DFT results

BaPbZr2O6 (P4/mmm), -3% uniaxial strain along [110] by LDA (remark: doubtful) => hole conductivity effective mass (directional harmonic mean) 1.450 mₑ, strain energy 9.409 meV/atom
Ag1 Mo1 (Cmmm), under +0.75% shear between [010] and [100] by PBEsol (remark: without LO-TO splitting) => highest optical phonon frequency at Γ 211 cm⁻¹
Ag2 Au3 (P4/mmm) by PBE => electronic density of states near the Fermi level (within about 0.2 eV) 0.267 states/eV per atom
Ag1 Cl2 Cu1 (P3m1), -1.2% biaxial strain parallel to (0001) by GFN1-xTB (tight binding) (remark: without LO-TO splitting) => highest optical phonon frequency at Γ 265 cm⁻¹
Cs1 F3 Mo1 (Pm-3m) by PBEsol => electronic density of states near the Fermi level (within about 0.2 eV) 0.294 states/eV per atom, spin polarization near the Fermi level 0.54 %
Ge1 S8 Si1 Sn2 (Cmm2) by MACE-MPA-0 (machine-learned potential) (remark: without LO-TO splitting) => highest optical phonon frequency at Γ 351 cm⁻¹
Ge1 S3 Se1 Sn1 (P3m1), -1.5% biaxial strain parallel to (0001) by PET-MAD-S 1.6+D3(BJ) (machine-learned potential) => cell volume per atom 21.6 Å^3/atom
α-AlF₃, under +0.75% shear between [1-100] and [11-20] by PBEsol => lowest zone-center optical phonon frequency (negative if imaginary) 96.52 cm⁻¹, mean electronic dielectric constant ε∞ 1.980, mean long-wavelength refractive index 1.407; vs experiment: unstrained AlF3 (R-3c): refractive index = 1.38 (at 589 nm)
Ta2O5 (Pmmn) by PBE => a 3.870 Å, b-axis lattice constant 13.13 Å, cell parameter along the c axis 3.905 Å, D_calc 7.399 g/cm³, average nearest-neighbor distance ⟨dNN⟩ 1.923 Å, d_min(Ta–first shell) 1.885 Å; vs experiment: Ta2O5 (phase not stated): density = 8.2 g/cm³ (given as specific gravity)
BaAl2ZrO6 (R32) by LDA => cell volume per atom 10.4 Å^3/atom
zinc-blende Sn₀.₅Ge₀.₅ by PBE => D(EF) 0.051 states/eV per atom, G_VRH 29.08 GPa, Young's modulus (Voigt–Reuss–Hill average) 71.95 GPa, elastic stiffness coefficient c11 73.42 GPa, elastic stiffness coefficient c12 31.69 GPa, elastic stiffness coefficient c44 36.33 GPa
ordered Ba₀.₅Ca₀.₅F₂ (R-3m), -0.75% biaxial strain parallel to (11-20) by PBE => electron effective mass 0.51 mₑ
Pt1 Sn4 (Ccce), -3.6% (001) biaxial strain, out-of-plane dimension fixed by LDA => theoretical bandgap 0.00 eV; vs experiment: unstrained Pt1 Sn4 (orthorhombic Pt1 Sn4 type, Ccce): band gap = 0 eV (metallic, no gap)
Ti2Sn3O10 (P42/mnm) by PBE => cell volume per atom 11.8 Å^3/atom
kesterite Cu₂ZnSnSe₄ (I-4) by PBEsol => a 5.664 Å, cell parameter along the c axis 11.33 Å, D_calc 5.730 g/cm³, average nearest-neighbor distance ⟨dNN⟩ 2.421 Å, d_min(Sn–first shell) 2.591 Å, maximum first-shell bond length around tin 2.591 Å; vs experiment: a = 5.695, c = 11.342 Å (295 K, neutron powder Rietveld refinement), density = 5.671 g/cm³ (tetragonal, single crystal, grown by Bridgman method, X-ray density)
O3 Sr2 Te3 Zr2 (Pmmm) by SevenNet-0 (machine-learned potential) => formation energy -1.77 eV per atom
hexagonal close-packed Ag, +1.2% biaxial strain parallel to (10-10) by PET-OMat-S (machine-learned potential) => strain energy 1.613 meV/atom, direction-averaged in-plane stress σip (positive for tension) 1.228 GPa
Sr2ZrRuO6 (I4/m) by rev-vdW-DF2 => net magnetic moment μ 0.20 μB/atom
WMoS2Te2 (P-6m2), -0.8% biaxial strain in the (0001) plane by r2SCAN+rVV10 (remark: without LO-TO splitting) => highest optical phonon frequency at Γ 442 cm⁻¹
Ga1 In1 O5 Zn2 (P6₃/mmc), +3% biaxial strain parallel to (0001) by GLLB-SC => electron effective mass 0.26 mₑ; vs experiment: unstrained Ga1 In1 O5 Zn2 (P63/mmc): electron mass = 0.2 m_e (Seebeck coefficient against carrier density)
Ag1 Nb1 O3 (Pm-3m) by BLYP (remark: doubtful: the differences between the cells may be largely numerical noise or rounding) => electron effective mass 0.39 mₑ
BiOF (Fddd) by LDA => energy relative to the P4/nmm phase 26.78 meV/atom
cubic CsGeBr3 (Pm-3m) by r2SCAN => electron effective mass 0.13 mₑ
Co2 Ge1 Ni2 Si3 (Pm), +2% uniaxial deformation along [001], cell otherwise fixed by GFN1-xTB (tight binding) => strain energy 2.507 meV/atom, uniaxial normal stress (compression negative) 3.037 GPa